First-principles data

Task: estimate the r2SCAN result for rock-salt indium monoarsenide.
Answer: enthalpy of formation -0.2 eV/atom
Measurements on InAs (F-43m) find a formation enthalpy of -60 kJ/mol (at 298 K, by tin solution calorimetry).

Q: What does rVV10 give for a freestanding sheet of rhombohedral GeSbTe3 in R3m (1-layer)?
A: The enthalpy of formation is 0.0 eV/atom.

Task: estimate the HSE06 result for monoclinic Ba2SrAu3O6 in C2/m.
Answer: enthalpy of formation -1.2 eV/atom

Q: What does r2SCAN give for monoclinic Ge5Si2C9 in Pm (remark: doubtful: it includes the strain energy of another functional's geometry)?
A: The enthalpy of formation is 0.8 eV/atom.

Task: estimate the MACE-MPA-0 (machine-learned potential) result for VNi8 in I4/mmm.
Answer: enthalpy of formation -0.1 eV/atom

Q: What does PBEsol give for monoclinic Nb2Te in C2/m?
A: The enthalpy of formation is -0.3 eV/atom.

Q: What does r2SCAN give for tetragonal Cs4SnPb3Br12 in I4/m?
A: The enthalpy of formation is -1.6 eV/atom.

Q: What does LDA give for tetragonal Ru6NiCu2Al5 in P4mm?
A: The enthalpy of formation is -0.3 eV/atom.

Task: estimate the mBEEF result for cubic Cs2AgIrCl6 in Fm-3m (remark: doubtful: it includes the strain energy of another functional's geometry).
Answer: enthalpy of formation -1.3 eV/atom

Q: What does MS-B86bl give for cubic Na2LiRhH6 in Fm-3m (remark: doubtful: it includes the strain energy of another functional's geometry)?
A: The enthalpy of formation is -0.3 eV/atom.

Q: What does MACE-MPA-0 (machine-learned potential) give for monoclinic ordered Hf0.25Zr0.75O2 in Pm?
A: The enthalpy of formation is -3.5 eV/atom.

Task: estimate the rev-vdW-DF2 result for HfSbS4 in C2/m (remark: doubtful: it includes the strain energy of another functional's geometry).
Answer: enthalpy of formation -1.0 eV/atom

Task: estimate the PET-OMAD-S (machine-learned potential) result for orthorhombic ordered Cd0.5Zn0.5Te in Pmc21.
Answer: enthalpy of formation -0.4 eV/atom

Task: estimate the GAM result for Ba2Co5Ge4 in C2/m (remark: doubtful: it includes the strain energy of another functional's geometry).
Answer: enthalpy of formation 0.0 eV/atom

Q: What does optB88-vdW give for orthorhombic Pd6AgAl2 in Fmmm (remark: doubtful: it includes the strain energy of another functional's geometry)?
A: The enthalpy of formation is -0.5 eV/atom.

Task: estimate the r2SCAN+D3(BJ) result for orthorhombic AgSe2TaO7 in Cmcm.
Answer: enthalpy of formation -1.5 eV/atom

Q: What does PBEsol give for tetragonal MgY8S4 in I4/m?
A: The enthalpy of formation is -1.3 eV/atom.

Q: What does r2SCAN give for Ba6Os2N6O in R-3?
A: The enthalpy of formation is -1.0 eV/atom.

Q: What does PBEsol give for trigonal ordered WS0.5Te1.5 in P-3m1 (remark: doubtful: it includes the strain energy of another functional's geometry)?
A: The enthalpy of formation is -0.2 eV/atom.

Q: What does LDA give for CaRu2S6 in P-31m (remark: doubtful: it includes the strain energy of another functional's geometry)?
A: The enthalpy of formation is -0.9 eV/atom.

Task: estimate the r2SCAN result for tetragonal In5GeS4 in I4/m.
Answer: enthalpy of formation -0.5 eV/atom

Task: estimate the PBEsol result for TiCoNiGa in F-43m.
Answer: enthalpy of formation -0.5 eV/atom

Task: estimate the HSE06 result for rhombohedral Ba3Ca3AsP5 in R3.
Answer: enthalpy of formation -1.2 eV/atom

Task: estimate the LDA result for triclinic Sr3Tl6As4P2 in P-1 (remark: doubtful: it includes the strain energy of another functional's geometry).
Answer: enthalpy of formation -0.4 eV/atom